Simulation summary

* ordered Sn0.8Ge0.2Se0.2Te0.8 in R3m: DFT-PBEsol (remark: without LO-TO splitting) highest zone-center phonon 149 cm-1
* VMo in Fd-3m: PET-OMAD-S (machine-learned potential) (remark: without LO-TO splitting) highest zone-center phonon 300 cm-1
* Ba2LaTaO6 in R-3, -1.2% biaxial strain parallel to (10-10): MACE-MPA-0 (machine-learned potential) (remark: without LO-TO splitting) highest zone-center phonon 746 cm-1
* CsPbCl3 in Pm-3m, on the lattice of CsYbCl3: DFT (r2SCAN) (remark: without LO-TO splitting) highest zone-center phonon 216 cm-1
* V5Al in Cmmm, external pressure of 15 GPa: DFT-PBEsol (remark: without LO-TO splitting) highest zone-center phonon 436 cm-1
* niobium gallium carbide MAX phase: DFT (r2SCAN) (remark: without LO-TO splitting) highest zone-center phonon 632 cm-1
* CsTlPb2Cl6 in R3: DFT (LDA) (remark: doubtful: it relaxed to a cell whose proportions differ from the given one's by over 8%; without LO-TO splitting) highest zone-center phonon 258 cm-1
* FeGeO3 (iron metagermanate) in Pmma, lattice fixed to that of CuGeO3: rVV10 (remark: without LO-TO splitting) highest zone-center phonon 689 cm-1
* ordered Mg0.25Zn0.75S in Pmm2: DFT-PBEsol (remark: without LO-TO splitting) highest zone-center phonon 372 cm-1
* BaPdSb2 in Cmcm: DFT (r2SCAN) (remark: without LO-TO splitting) highest zone-center phonon 160 cm-1
* ZrAl3-type Pd3In in I4/mmm, -1% [001] uniaxial strain: PET-OMat-S (machine-learned potential) (remark: without LO-TO splitting) highest zone-center phonon 194 cm-1
* ScMnNiPt in F-43m: hybrid DFT (HSE06) (remark: without LO-TO splitting) highest zone-center phonon 255 cm-1
* Pb4SnS3Se2 in I4mm: DFT (LDA) (remark: without LO-TO splitting) highest zone-center phonon 205 cm-1
* YScO3 (yttrium scandate) in Imma: DFT (r2SCAN) (remark: without LO-TO splitting) highest zone-center phonon 704 cm-1
* Mg2ScPt3 in P4/mmm: DFT-PBEsol (remark: without LO-TO splitting) highest zone-center phonon 350 cm-1
* ordered Sc0.5In0.5N in Pmmn, external pressure of 2 GPa: DFT (r2SCAN) (remark: without LO-TO splitting) highest zone-center phonon 590 cm-1
* Co2HfGa in P4/mmm, -1.5% biaxial strain parallel to (001): DFT-PBEsol (remark: without LO-TO splitting) highest zone-center phonon 246 cm-1
* wolframite-type nickel molybdate in P2/c, biaxially strained by -3% in the (001) plane, cell otherwise fixed: DFT (r2SCAN) (remark: not the ground state; without LO-TO splitting) highest zone-center phonon 870 cm-1 [expt.: unstrained NiMoO4 (P2/c): highest zone-centre phonon = 852 cm⁻¹ (polycrystal, 295 K, Raman spectroscopy)]
* Ba3S2Te in P-3m1, lattice fixed to that of Pb3S2Te: DFT-PBEsol (remark: without LO-TO splitting) highest zone-center phonon 266 cm-1
* SiO2 (silica) in P21: DFT-PBEsol (remark: without LO-TO splitting) highest zone-center phonon 1234 cm-1 [expt.: SiO2 (rutile (stishovite), P42/mnm): highest zone-centre phonon = 967 cm⁻¹ (Raman scattering)]
* PdPtNi2 in P4/mmm, lattice fixed to that of FePtNi2: hybrid DFT (HSE06) (remark: without LO-TO splitting) highest zone-center phonon 270 cm-1
* TaNbRu3 in Cmcm: DFT (r2SCAN) (remark: without LO-TO splitting) highest zone-center phonon 257 cm-1
* Pt3Au6ZnHg2 in Cmm2, +2% biaxial strain in the (100) plane, other dimensions held: PET-OMat-S (machine-learned potential) (remark: without LO-TO splitting) highest zone-center phonon 161 cm-1
* MoPt2Se4Te2 in P-3m1: rVV10 (remark: without LO-TO splitting) highest zone-center phonon 192 cm-1